DFT results

LuRhSn [P31m, No. 157], Ag_Rh (next to 6 Lu and 3 Sn), 1 out of 9
functional: DFT (PBEsol)
N(E) within ~0.4 eV of E_F: 0.478 states/eV per atom

VRh6Ga [P4/mmm], Ag substituting for Rh (next to 8 Rh and 4 V), 1 in 24
functional: hybrid DFT (HSE06)
N(E) within ~0.4 eV of E_F: 0.486 states/eV per atom

ZrCuGa [P-6m2]
functional: DFT (r2SCAN)
N(E) within ~0.4 eV of E_F: 0.398 states/eV per atom

Mg6Ir [Cmcm], neutral C interstitial, 42-atom cell
functional: DFT (r2SCAN)
N(E) within ~0.4 eV of E_F: 0.400 states/eV per atom

Ti2NbB4 [Immm, No. 71], Sn_Nb, 1 out of 5
functional: SCAN
N(E) within ~0.4 eV of E_F: 0.275 states/eV per atom

Ba2Au4AlGe3 [P-4m2, No. 115], Sr_Ba, Sr doping level: 12.5%
functional: DFT (PBEsol)
N(E) within ~0.4 eV of E_F: 0.436 states/eV per atom

TiW2Al5 [P4/mmm]
functional: HISS
N(E) within ~0.4 eV of E_F: 0.376 states/eV per atom

A15 W3Si [Pm-3n], Ge substituting for Si, 25% Ge
functional: HSE12+SOC
N(E) within ~0.4 eV of E_F: 0.340 states/eV per atom

Sr2TaNbO6 [P4/mmm]
functional: DFT (r2SCAN)
N(E) within ~0.4 eV of E_F: 0.227 states/eV per atom

Mg5PdZn2 [Fmmm]
functional: DFT (r2SCAN)
N(E) within ~0.4 eV of E_F: 0.299 states/eV per atom

Hf2NbC3 [P-3m1]
functional: HSE12s
N(E) within ~0.4 eV of E_F: 0.198 states/eV per atom

TaW3Se6Te2 [Pmm2, No. 25], Bi_W (site 2 of 3), 1 out of 6
functional: hybrid DFT (HSE06)
N(E) within ~0.4 eV of E_F: 0.300 states/eV per atom

BaMgCu2 [P63/mmc, No. 194], Ag_Cu, 1 out of 16
functional: DFT (PBEsol)
N(E) within ~0.4 eV of E_F: 0.512 states/eV per atom

Pd3AgZn [C2/m], Cd substituting for Ag, 1 in 6
functional: hybrid DFT (HSE06)
remark: doubtful: the cells may differ in a second way, such as a distortion that only some of them made, so their differences needn't come from the stated change
N(E) within ~0.4 eV of E_F: 0.239 states/eV per atom

Ti2CoZn [P4/mmm]
functional: DFT (r2SCAN)
N(E) within ~0.4 eV of E_F: 1.000 states/eV per atom

NiZnGa [P42/mmc, No. 131], Fe_Ni, Fe doping level: 12.5%
functional: DFT (r2SCAN)
N(E) within ~0.4 eV of E_F: 0.372 states/eV per atom

CuZr2Sb3 [P-4m2, No. 115], neutral v_Zr, 24-site supercell
functional: DFT (PBEsol)
N(E) within ~0.4 eV of E_F: 0.572 states/eV per atom

FeB [Cmcm, No. 63]
functional: MS0
N(E) within ~0.4 eV of E_F: 0.447 states/eV per atom
degree of spin polarisation around E_F: -34.05 %
maximum site-projected spin moment: 1.773 μ_B
expt.: FeB (Pnma): ordered moment 1.1 μB (for Fe, 4 K, magnetisation)

BiSbAs2 [R3m, No. 160], Sn_Sb, 1 out of 7
functional: DFT (LDA)
N(E) within ~0.4 eV of E_F: 0.202 states/eV per atom

Al8Ge [I4/mmm], Zn substituting for Al (next to 11 Al and 1 Ge), 1 in 24
functional: rMS-RPBEl
N(E) within ~0.4 eV of E_F: 0.425 states/eV per atom

CuCr5Se8 [I-4m2, No. 119], neutral v_Se (next to 3 Cr and 1 Cu), 28-site supercell
functional: optB88-vdW
N(E) within ~0.4 eV of E_F: 0.312 states/eV per atom
degree of spin polarisation around E_F: 97.99 %
net magnetic moment of the simulation cell (spin only): 32 μ_B
maximum site-projected spin moment: 3.515 μ_B

MgSc4Zr [P4/mmm, No. 123], Lu_Sc (next to 8 Sc and 4 Zr), 1 out of 16
functional: AM05
N(E) within ~0.4 eV of E_F: 1.496 states/eV per atom

ordered Hf0.5Zr0.5As0.5P0.5 [P-6m2, No. 187], S_P, 1 out of 8
functional: DFT (PBEsol)
N(E) within ~0.4 eV of E_F: 0.268 states/eV per atom

Ba3Mn2CoO9 [R3m, No. 160]
functional: AM05
N(E) within ~0.4 eV of E_F: 0.416 states/eV per atom
degree of spin polarisation around E_F: -35.33 %
maximum site-projected spin moment: 2.471 μ_B

BaGa3Al4 [P4/mmm, No. 123]
functional: hybrid DFT (HSE06)
remark: doubtful
N(E) within ~0.4 eV of E_F: 0.215 states/eV per atom

ordered Si0.5Ge8.5C [Pm, No. 6], distant pair
functional: r2SCAN+SOC
N(E) within ~0.4 eV of E_F: 0.068 states/eV per atom

MnAu2Al [P4/mmm], Re substituting for Mn, 1 in 8
functional: WC
remark: not the ground state
N(E) within ~0.4 eV of E_F: 0.526 states/eV per atom
degree of spin polarisation around E_F: -32.01 %
net magnetic moment of the simulation cell (spin only): 26.4 μ_B
maximum site-projected spin moment: 3.870 μ_B

Zr3Te2 [I4/mmm, No. 139]
functional: HSE06+D3(BJ)
N(E) within ~0.4 eV of E_F: 0.422 states/eV per atom

Y6CoCu5 [Immm, No. 71]
functional: hybrid DFT (HSE06)
N(E) within ~0.4 eV of E_F: 0.551 states/eV per atom

Mg2TiGa [P4/mmm, No. 123], Ta_Ti, 1 out of 8
functional: HSE12
N(E) within ~0.4 eV of E_F: 0.364 states/eV per atom

W4Re3MoSn4 [Amm2, No. 38]
functional: DFT (PBEsol)
N(E) within ~0.4 eV of E_F: 0.418 states/eV per atom
G_H: 88.12 GPa
Young's modulus (Voigt–Reuss–Hill average): 225.9 GPa
highest zone-center phonon frequency of the computed cell: 239.5 cm⁻¹
formation energy referenced to the I4/mmm phases of WMoSn and WReSn: -8.060 meV atom⁻¹
Poisson's ratio (Voigt–Reuss–Hill average): 0.282

Pt2S3 [C2/m, No. 12], Se_S (site 3 of 3), 1 out of 18
functional: GFN1-xTB (tight binding)
N(E) within ~0.4 eV of E_F: 0.279 states/eV per atom